Computed values

r2SCAN+rVV10 run on Cs4Ga24RbTh10 (space group #51) (remark: the magnetic order is undecided) finished: largest atom-resolved magnetic moment = 0.07 μ_B, spontaneous magnetization = 0.00 T, magnitude of the spin polarization at the Fermi level = 6 %
r2SCAN+rVV10 run on BiGe3Th4 (space group #47) finished: magnetization M = 0.00 μB/atom
RPA on RPBE's orbitals, for r2SCAN's lowest face run on NiPtV (space group #44) finished: E_surf (RPA) = 2.36 J/m2
r²SCAN run on Nb5Os2W (space group #152) finished: mean atomic volume = 16.8 Å^3/atom
r²SCAN run on AlCuLiMg (space group #216) finished: mean atomic volume = 14.6 Å^3/atom
band alignment in G0W0 (on r2SCAN's bands) run on GaGe2Li8S16VZn4 (space group #111), (110) face (remark: a learned potential puts a cut that couldn't be used 0.12 J/m² lower) finished: ionisation energy of the most stable surface (G₀W₀) = 7.18 eV, electron affinity from one-shot GW = 3.87 eV
r²SCAN run on HS2Sc (space group #109), (211) face finished: surface energy γ = 0.48 J/m2
r2SCAN+rVV10 run on AsCaIMg (space group #156) finished: mean atomic volume = 29.5 Å^3/atom
r2SCAN+rVV10 run on BiCCe3 (space group #221) (remark: the magnetic order is undecided) finished: magnetization M = 0.58 μB/atom
HSE run on AsOSmZn (space group #166) (remark: 4f levels left out) finished: calculated bandgap = 1.56 eV; vs lab value: AsOSmZn (P4/nmm): band gap = 1.9 eV (optical)
r2SCAN+rVV10 run on CaMgSbBr (space group P63mc) finished: mean atomic volume = 30.9 Å^3/atom
r2SCAN, against HSE06's band edges run on CuLiMgS4Sn (space group #82), Ni_Cu center finished: donor transition level below the conduction band minimum = 1.30 eV, defect acceptor level above the valence band edge = 2.27 eV, deepest defect level measured from the nearest band edge = 1.07 eV, peak position of the acceptor luminescence band = 1.08 eV, classical barrier for nonradiative carrier capture = 1.30 eV
r²SCAN run on Ge2Sn (space group #44) finished: bulk modulus = 59 GPa
r2SCAN+rVV10 run on rocksalt MgS (space group #225) finished: heat of formation = -1.71 eV per atom; vs lab value: formation enthalpy = -345 kJ/mol (298 K, thermochemical tables)
r2SCAN+rVV10 run on Al4Cd2Cr3Te12 (space group #164) finished: density = 5.68 g/cc, ΔE vs. competing phases = 59 meV/atom, cohesive energy per atom = 3.27 eV per atom, total DOS at the Fermi energy = 0.18 per eV per atom
r²SCAN run on NaSm63 (space group #225), spin-paired calculation finished: mean atomic volume = 34.0 Å^3/atom
PBEsol ΔSCF, scaled to measurement run on CsBaCaH3S (space group P4/nmm) finished: est. first 4f-to-5d transition energy of Ce(III) in absorption = 2.04 eV
HSE run on C3N6Si2 (space group #167) finished: calculated minimum direct band gap = 4.77 eV, density = 1.02 g/cc, ΔE vs. competing phases = 393 meV/atom
r²SCAN run on KMn6O18Sr5 (space group #63) finished: heat of formation = -2.46 eV per atom
r2SCAN+rVV10 run on molybdomenite (O3PbSe), (001) face finished: surface energy γ = 0.32 J/m2
DD-r2SCANH with spin-orbit coupling run on GaPSZn (space group #31) finished: Eg^dir − Eg (DD-r2SCANH) = 0.05 eV
r2SCAN+rVV10 run on As3B4P (space group #186) finished: mean atomic volume = 13.1 Å^3/atom
r²SCAN run on Ba2BiAlO6 (space group Fm-3m) finished: heat of formation = -2.45 eV per atom
revTPSS run on NiB (space group Cmcm) finished: magnetization M = 0.00 μB/atom